Simulation summary

HSE06 run on V4Pd (Fmmm), (010) surface, 8.5 Å film finished: density of states within about 0.2 eV of the Fermi energy = 0.837 states/eV per atom
HSE06 run on Co2WSi2(100) surface (#139), 3.5 Å film finished: computed bandgap energy = 0.00 eV
LDA run on MnFeAs (#216) (remark: doubtful: it includes the strain energy of another functional's geometry) finished: E_form = -0.16 eV per atom
PBEsol+DMFT run on SrPdF6 (R-3m) finished: maximum long-time d-shell magnetic moment in the paramagnetic phase = 0.053 μ_B, instantaneous d-shell moment (maximum over sites) = 1.001 μ_B
PET-MAD-S 1.6 (machine-learned potential) run on HfTiCu (#123) finished: bulk modulus = 114 GPa
RPA@r2SCAN run on CsRbH2BrCl3 (#5) finished: E_form = -1.36 eV per atom
LDA run on gamma′-Ni3Al (Pm-3m) finished: density of states within about 0.2 eV of the Fermi energy = 1.038 states/eV per atom, average vF = 2.247 10⁵ m/s, spin polarization near the Fermi level = -25.50 %, maximum local spin moment = 0.204 μ_B [measured: ordered moment 0.075 μB (cubic Cu3Au type (L1_2), for Ni, magnetisation)]
HSE06 run on Zn2Ti3O8 (C2/m) finished: computed largest Eg near the Fermi energy = 3.937 eV, computed occupied-unoccupied gap = 3.937 eV
PBEsol run on MgCdTeS (#8) finished: Voigt–Reuss–Hill shear modulus = 14.64 GPa, Young's modulus (Voigt–Reuss–Hill average) = 39.81 GPa, enthalpy of mixing ΔH_mix from the Cm end members MgCdTe2 and MgCdS2 = 47.38 meV/atom, ν (Hill average) = 0.360, polycrystalline longitudinal sound velocity = 3.925 km s⁻¹, isotropic aggregate VS = 1.837 km s⁻¹
PBEsol+DMFT run on Ti3Se4 (C2/m) finished: maximum long-time d-shell magnetic moment in the paramagnetic phase = 0.534 μ_B, instantaneous d-shell moment (maximum over sites) = 1.601 μ_B, effective mass enhancement = 1.434
HSE06 run on β-CuCNS (#186), Hg_Cu, 1 in 8 (remark: doubtful) finished: computed largest Eg near the Fermi energy = 1.020 eV, net magnetic moment of the simulation cell (spin only) = 0.500 μ_B, maximum local spin moment = 0.167 μ_B [measured: undoped CuCNS (P63mc): band gap 3.6 eV]
r2SCAN0 run on Al3Ga5N4P4 (#1) (remark: doubtful: it includes the strain energy of another functional's geometry) finished: enthalpy of mixing ΔH_mix from the Cm end members Ga2NP and Al2NP = 17.97 meV/atom